DFT results

Q: What does r2SCAN meta-GGA give for La3S3Cl (#161)?
A: The formation energy is -2.4 eV/atom.

Task: estimate the DFT (PBE) result for CeCu2In (#225).
Answer: formation energy -0.2 eV/atom

Task: estimate the DFT (PBE) result for ZrO2 (I4/mmm).
Answer: volume 22 Å³/atom
Experiment gives ZrO2 (P21/c) a volume of 11.88 Å³/atom (diffraction).

Q: What does DFT (PBE) give for Li2MgTl (#225)?
A: The formation energy is -0.2 eV/atom.

Task: estimate the r2SCAN meta-GGA result for Zr2Zn (#139).
Answer: density 6.72 g/cm³, energy above competing phases 18 meV/atom, cohesive energy 4.48 eV/atom and states at Fermi level 0.94 per eV per atom

Task: estimate the r2SCAN meta-GGA result for LaCu4Al2 (#139).
Answer: formation energy -0.3 eV/atom

Q: What does r2SCAN meta-GGA give for NaPt (#194)?
A: The magnetic moment is 0.0 μB/atom.

Task: estimate the r²SCAN+rVV10 with independent particles and HSE06's gap result for RbTl3Br2Cl2 (#166) (gap: HSE06, wavelength: 589, thickness: 500).
Answer: electronic permittivity by independent particles 4.62

Q: What does r2SCAN meta-GGA give for BaRh2O4 (#12) (no spin)?
A: The density is 6.66 g/cm³ and the cohesive energy is 5.01 eV/atom.

Task: estimate the r2SCAN meta-GGA result for Ba2MnIF5 (#71).
Answer: density 5.07 g/cm³ and cohesive energy 4.85 eV/atom

Task: estimate the DD-r²SCANH with spin-orbit coupling result for Na2CdSe2 (#156).
Answer: computed band gap 2.0 eV

Task: estimate the DFT (PBE) result for vacancy-ordered double perovskite K2PtI6 (#225).
Answer: magnetic moment 0.0 μB/atom

Q: What does r2SCAN meta-GGA give for Li2Pd2Sn (#160)?
A: The volume is 15 Å³/atom.

Q: What does r2SCAN meta-GGA give for SrYbGa4H4 (#164)?
A: The formation energy is -0.5 eV/atom.

Task: estimate the DFT (PBE) result for Cr2AlB2 (#65).
Answer: magnetic moment 0.0 μB/atom

Task: estimate the r²SCAN+U result for Cs2Co2O5 (#155).
Answer: volume 22 Å³/atom

Task: estimate the DFT (PBE) result for MgCrAs2 (#122).
Answer: largest atomic moment 2.20 μB, magnetisation 0.24 T, size of the spin polarisation at Fermi level 100 % and lead of parallel spins over the best other order 83 meV per magnetic atom

Q: What does r2SCAN meta-GGA give for Hf2Re3Os (#194)?
A: The formation energy is -0.5 eV/atom.

Task: estimate the HSE06 hybrid DFT result for NiSeO4 (#63).
Answer: computed band gap 4.4 eV

Q: What does r2SCAN meta-GGA give for LiMo3AsS5 (#36)?
A: The magnetic moment is 0.0 μB/atom.

Task: estimate the r²SCAN+U result for Mn2FeCl6 (#113).
Answer: largest altermagnetic splitting 0.42 eV, mean altermagnetic splitting 0.074 eV and lead of the best altermagnetic order over the best other 0.0 meV per magnetic atom

Q: What does r2SCAN meta-GGA give for Mn3Ru3AlAs2 (#189)?
A: The formation energy is -0.4 eV/atom.

Task: estimate the HSE06 hybrid DFT result for LiBeSbO3 (#2).
Answer: computed band gap 3.9 eV

Task: estimate the PBEsol+DMFT at 600 K with a fixed double counting, paramagnetic result for Li2Ni3O6 (#12) (double counting: fixed, kelvin: 600).
Answer: paramagnet's largest lasting local moment along one axis by DMFT 1.1 μB and largest instantaneous local moment along one axis by DMFT 1.48 μB

Q: What does r2SCAN meta-GGA give for YbAuAs (#189)?
A: The bulk modulus is 84 GPa.

Q: What does r²SCAN+rVV10 give for InGaSe3 (#160)?
A: The magnetic moment is 0.0 μB/atom.

Q: What does r²SCAN+U+rVV10 give for Ca2MnO2(OH)3 (#2)?
A: The largest atomic moment is 3.29 μB, the magnetisation is 0.00 T and the lead of parallel spins over the best other order is -43 meV per magnetic atom.

Task: estimate the r2SCAN meta-GGA result for Fe5NiAs6 (#12).
Answer: formation energy -0.1 eV/atom

Task: estimate the r2SCAN meta-GGA result for RhPd4Zn5 (#123).
Answer: formation energy -0.6 eV/atom

Task: estimate the r²SCAN+D4 result for Bi2Ge2PoTe4 (#160).
Answer: density 7.39 g/cm³

Task: estimate the r²SCAN+U+rVV10 result for TiVCl4 (#10).
Answer: density 3.00 g/cm³ and energy above competing phases 1 meV/atom

Task: estimate the r2SCAN meta-GGA result for Li10Hg2S7 (#42).
Answer: density 3.34 g/cm³, energy above competing phases 17 meV/atom and cohesive energy 3.19 eV/atom